Calculated properties

* MnIrPtGa in I-4m2, no. 119, Co_{Ir}, 1 in 8: r²SCAN DOS within ~0.4 eV of EF 0.270 states/eV per atom, spin polarisation in the vicinity of the Fermi level -8.29 %, cell spin magnetic moment 0.545 μB, largest on-site spin moment 3.960 μB
* Mn4C in Pm-3m, neutral Mn vacancy (12-fold site), 40-atom cell: GGA-PBEsol (remark: doubtful) DOS within ~0.4 eV of EF 0.893 states/eV per atom, spin polarisation in the vicinity of the Fermi level -38.25 %
* Mg2RhIn3 in Pmma, no. 51, neutral O_{i}, 24-atom cell: r²SCAN maximum displacement of a host atom from its unrelaxed position 0.275 Å
* Sc2SnS4 in P4/mmm, no. 123: GGA-PBEsol incompressibility 79 GPa
* MoFe2Pt3 in P4/mmm, (110) surface, 3.8 Å film: HSEsol spin polarisation in the vicinity of the Fermi level -35.95 %, largest on-site spin moment 3.600 μB
* In7P6Sb in Cm, no. 8, Cd_{In} (site 5 of 7), 1 in 21: r2SCAN+rVV10 computed gap between the highest occupied and lowest unoccupied levels 0.000 eV
* face-centered cubic iridium: rev-vdW-DF2 DOS within ~0.4 eV of EF 0.968 states/eV per atom
* chromium aluminum carbide (Cr2AlC) in R3m, no. 160: DFT-LDA DOS within ~0.2 eV of EF 0.832 states/eV per atom, mean Fermi speed 2.549 10⁵ m/s
* Hf5AlPb2, (101) film, about 7 Å thick: GGA-PBEsol DOS within ~0.2 eV of EF 0.941 states/eV per atom
* ScMn3Ni8 in P3m1, no. 156, Co_{Ni} (site 1 of 4), 1 in 24: optPBE-vdW (remark: doubtful: it includes the strain energy of another functional's geometry) ΔE_sub 0.09 eV
* TiTa3W2N6 in P3m1, no. 156, P_{N} (site 4 of 6), 5.56% P: PBEsol+DMFT maximum long-time d-shell magnetic moment in the paramagnetic phase 0.216 μB, largest instantaneous d-shell magnetic moment 1.393 μB
* Ca2MgAg3 in P-3m1, no. 164, Ta_{Ca} (site 2 of 3), 1 in 12: MACE-MPA-0 (machine-learned potential) ΔE_sub 2.26 eV
* HfZrTiS6 in P3m1, no. 156: r2SCAN+rVV10 computed max. energy gap near EF 0.643 eV, computed gap between the highest occupied and lowest unoccupied levels 0.643 eV
* MoReS4 in Cm, no. 8, 2D form, 2 layers: HSE06+D3(BJ) computed minimum direct energy gap 1.211 eV
* Al3BP3As in Pmm2, no. 25, Sb_{As}, 1 in 4: AM05 computed max. energy gap near EF 0.417 eV, computed gap between the highest occupied and lowest unoccupied levels 0.417 eV
* LiCa3SbO6 in R-3c, no. 167, Ge_{Sb}, 1 in 4: GGA-PBEsol cell spin magnetic moment 1 μB, largest on-site spin moment 0.100 μB
* Hg3Zn3SeTe5 in Pm, no. 6, Cu_{Hg} (site 3 of 3), 1 in 6: r2SCAN+D3(BJ)-ATM ΔE_sub 0.42 eV
* chalcopyrite AgAlS2 in I-42d, Ru substituting for Al, 1 in 10: r2SCAN+D3(BJ)-ATM (remark: doubtful) computed max. energy gap near EF 0.453 eV; vs experiment: undoped AgAlS2 (I-42d): band gap = 3.13 eV (single crystal, room-temperature gap)
* BiRu2AlO6 in R3, no. 146: HSE largest on-site spin moment 1.412 μB
* Mg2PtAg3O6 in C2/m, no. 12: r²SCAN shortest nearest-neighbor distance 2.002 Å
* Cs4Pb4I3Cl9 in Pm: TM (remark: doubtful: it includes the strain energy of another functional's geometry) ΔEf -1.53 eV/atom
* Mg2Cd4S5Se in Cm, no. 8: RS-DDH computed max. energy gap near EF 3.138 eV, computed gap between the highest occupied and lowest unoccupied levels 3.138 eV
* GaAl3As2Sb2 in P3m1, no. 156, Cd_{Ga}, 1 in 4: r²SCAN computed max. energy gap near EF 0.311 eV, computed gap between the highest occupied and lowest unoccupied levels 0.000 eV
* Nb2Te3 in P21/m, no. 11: HSE12s computed bandgap energy 0.00 eV
* PtTeSe4, neutral V_{Se} (next to 1 Pt and 2 Te) in a sheet, 36-atom cell: GGA-PBEsol electron affinity 4.59 eV
* Ti3Pt in Pm-3n, Mo substituting for Ti, 1 in 24: AM05 DOS within ~0.4 eV of EF 1.162 states/eV per atom
* Zn2SnGeAs4 in I-4: DFT-LDA modulus of rigidity (Hill average) 35.33 GPa, VRH Young's modulus 90.02 GPa, max. Γ phonon freq. (computed cell) 263.9 1/cm, energy of mixing ΔE_mix (reference states: ZnSnAs2 and ZnGeAs2, both in space group I-42d) 4.557 meV/atom, Hill-averaged Poisson ratio 0.274, polycrystalline P-wave velocity 4.560 km s⁻¹
* Ca3Sn (0001) in P63/mmc, no. 194, 11.1 Å film: mBEEF computed bandgap energy 0.00 eV
* Ge3Se2S in Amm2, no. 38: HSE DOS within ~0.4 eV of EF 0.057 states/eV per atom
* Sn8C4AsPSe2 in Imm2, no. 44: GGA-PBEsol calculated density 7.210 g cm⁻³, average nearest-neighbour interatomic distance 2.524 Å, unit-cell parameter a 3.617 Å, b 25.53 Å, lattice parameter c 6.295 Å, mean bond length at the As site for 6-fold coordination 2.777 Å
* GaAl3B2P6 in C2, no. 5, Se_{P} (next to 2 Al and 2 B), 1 in 18: GGA-PBEsol (remark: doubtful) ΔE_sub 0.51 eV
* TlSe-type InGaSe2 in I4/mcm: r²SCAN ΔEf -0.63 eV/atom